Simulation summary

| crystal | symmetry | system | method | remark | result | expt. |
|---|---|---|---|---|---|---|
| rutile GeO2 | P4_2/mnm | - | DFT (r2SCAN) | - | theoretical band gap 2.20 eV | band gap = 4.68 eV (rutile) |
| wurtzite MgTe | P6_3mc | - | DFT-PBE | - | density 3.659 g/cm³; mean distance to the nearest neighbour 2.817 Å; lattice constant a 4.607 Å; lattice constant c 7.499 Å; mean distance from the Te site to its 4 nearest neighbours 2.818 Å | density = 3.85 g/cm³ (wurtzite), a = 4.52, c = 7.33 Å (wurtzite) |
| rock-salt HfN | Fm-3m | - | DFT-PBEsol | - | density of states within about 0.2 eV of the Fermi level 0.298 states/eV per atom | - |
| trigonal SnGe3 | P3m1 | - | r2SCAN+D3(BJ) | - | density of states within about 0.2 eV of the Fermi level 0.045 states/eV per atom | - |
| tetragonal Tl2Te5 | I4/m | - | DFT-PBE | - | hole mass (harmonic mean over directions) 0.266 m_e | - |
| tetragonal TaTiN2 | P4/mmm | +2.4% (001) biaxial strain, out-of-plane dimension fixed | DFT-PBEsol | - | theoretical band gap 0.00 eV | - |
| GeSi2O6 | C222 | at 6 GPa | DFT-PBE | - | theoretical band gap 4.57 eV | - |
| CaCdAsI | P-6m2 | - | DFT-PBEsol | - | density 4.388 g/cm³; mean distance to the nearest neighbour 2.898 Å; lattice constant a 5.019 Å; lattice constant c 6.147 Å; mean distance from the I site to its 5 nearest neighbours 2.968 Å | - |
| GaAlO3 | R3m | +2% biaxial strain in the (0001) plane | PBE+D4 | - | volume 10.1 Å³/atom | - |
| orthorhombic Ti5CN4 | Immm | uniaxial strain ε = -0.8% along [001] | DFT (LDA) | - | density of states within about 0.2 eV of the Fermi level 0.378 states/eV per atom | - |
| beta-Si3N4 | P63/m | +0.75% uniaxial strain along [0001] | PET-OMat-S (machine-learned potential) | - | energy relative to the unstrained cell 0.883 meV/atom; uniaxial stress, positive in tension 3.492 GPa | - |
| orthorhombic Zr3Ta3Ga4 | Amm2 | - | DFT-PBE | - | density of states within about 0.2 eV of the Fermi level 0.732 states/eV per atom | - |
| rhombohedral Ga7N4P3 | R3m | - | DFT-PBEsol | - | formation energy -0.28 eV/atom | - |
| TiSi2O6 | C222 | at 12 GPa | DFT (LDA) | - | volume 13.6 Å³/atom | - |
| orthorhombic Fe2CoNiB2 | Pma2 | ε_biax = +1.5% in the (001) plane | DFT-PBEsol | - | magnetic moment 0.77 μB/atom | - |
| trigonal Cs3SbAsBr9 | P3m1 | - | DFT-PBE | - | formation energy -1.25 eV/atom | - |
| orthorhombic FeS2 | - | ε_biax = -1% in the (001) plane | DFT-PBE | doubtful | hole mass (harmonic mean over directions) 0.866 m_e | - |
| monoclinic Cu2Ga2SSe3 | C2 | - | PET-OMat-S (machine-learned potential) | - | lowest optical phonon at the zone centre (negative if imaginary) 61.32 cm⁻¹ | - |
| rhombohedral In5P2As3 | R3m | - | TPSS | doubtful: the gap is so narrow that the bands may be crossed or inverted | theoretical band gap 0.11 eV | In5P2As3 (alloy, F-43m): band gap = 0.79 eV (film, 77 K, photoluminescence) |
| orthorhombic CrO2 | Pnma | ferromagnetic (010) planes stacked antiferromagnetically | DFT-PBEsol | - | volume 10.1 Å³/atom | CrO2 (P42/mnm): volume = 9.50 Å³/atom (diffraction) |
| CuAu-ordered Ga2AsSb | P-4m2 | - | MACE-MPA-0 (machine-learned potential) | - | elastic constant C44 39.05 GPa; Poisson's ratio (Hill average) 0.271; Vickers hardness (empirical estimate) 4.145 GPa; longitudinal speed of sound in a polycrystal 4.093 km/s; transverse speed of sound in a polycrystal 2.293 km/s; elastic Debye temperature 254.1 K | - |
| orthorhombic W2RuFe3 | Ama2 | +1% (010) biaxial strain, out-of-plane dimension fixed | DFT-PBEsol | doubtful | density of states within about 0.4 eV of the Fermi level 1.148 states/eV per atom; spin polarisation near the Fermi level 6.28 %; largest spin moment on one atom 1.321 μB; energy relative to the unstrained cell 4.778 meV/atom; mean in-plane stress, positive in tension 6.377 GPa | - |
| tetragonal NaAs | P4/mmm | - | PET-MAD-S 1.6 (machine-learned potential) | - | volume 20.0 Å³/atom | - |
| orthorhombic SrHfO3 | Cmcm | - | DFT (LDA) | doubtful: it includes the strain energy of another functional's geometry | formation energy -3.71 eV/atom | SrHfO3 (Pnma): formation enthalpy = -426.26 kcal/mol (298 K) |